Computed values

Crystal  Space group  System  Method  Remark  Calculated minimum direct band gap [eV]  observed
2H-AlP  -  -  GW (G0W0 from PBEsol)  -  3.331  AlP (zincblende, F-43m): smallest direct gap 3.62 eV (298 K)
HfMoO5  No. 12  ε = -2.4% along [100], all other strain components zero  HSE06@PBE  -  3.607  -
AuBr  P42/ncm  -1% uniaxial strain along [100]  HSE06@PBE  -  2.398  -
KLaHf2O6  Fm-3m  at 6 GPa  DFT (r2SCAN)  -  3.376  -
K2NiF6  No. 225  -  DFT-PBE  -  1.779  -
vacancy-ordered double perovskite Cs2TeI6  -  +3.6% shear deformation between [110] and [001]  DFT-PBEsol  -  1.453  -
ordered PbS0.5Se0.5  No. 123  -2% strain applied along the [001] axis  DFT-PBEsol  doubtful: the gap is so narrow that the bands may be crossed or inverted  0.017  unstrained PbS0.5Se0.5 (alloy, Fm-3m): band gap 0.33 eV (300 K)
HBr phase III  -  -  GW (G0W0 from PBE)  -  7.166  -